First-principles data

With DFT-PBEsol, we obtain for GaB2P2Sb (P3m1) a G_H of 79.63 GPa, a Hill Young's modulus E_H of 191.9 GPa, an elastic stiffness coefficient c11 of 214.0 GPa, an elastic stiffness coefficient c12 of 54.88 GPa, an elastic stiffness coefficient c13 of 44.28 GPa and an elastic stiffness coefficient c33 of 262.0 GPa. With DFT (r2SCAN), we obtain for Ba2CoAl (R3m) a min. optical phonon freq. at Γ (imag. as negative) of 36.08 1/cm. Calculations on MoPO5 (C2/c) (at p = 8 GPa) with DFT (r2SCAN) yield an atomic volume of 11.1 Å^3/atom. When MoPO5 (Cc) at ambient pressure is measured, the volume is 12.23 Å³/atom (300 K, diffraction). With HSEsol, we obtain for LiPd2Zn (Fm-3m) a calculated band gap of 0.00 eV. Calculations on CaBi2O4 (Fd-3m) with sX-LDA yield a calculated direct gap E_g,dir of 2.501 eV. Calculations on zinc-blende AlN with LAK yield an atomic volume of 10.5 Å^3/atom. In the lab, AlN (P63mc) shows a volume of 10.43 Å³/atom (diffraction). Calculations on TiCr2AlC2 (P6_3/mmc) (+2% [0001] uniaxial strain) with TASK yield a calculated band gap of 0.00 eV. Calculations on wolframite-type MnMoO4 ((001) in-plane biaxial strain of -2.25%) with MACE-MPA-0 (machine-learned potential) yield an E_strained − E_unstrained of 7.441 meV per atom and a mean in-plane stress (negative in compression) of -4.547 GPa.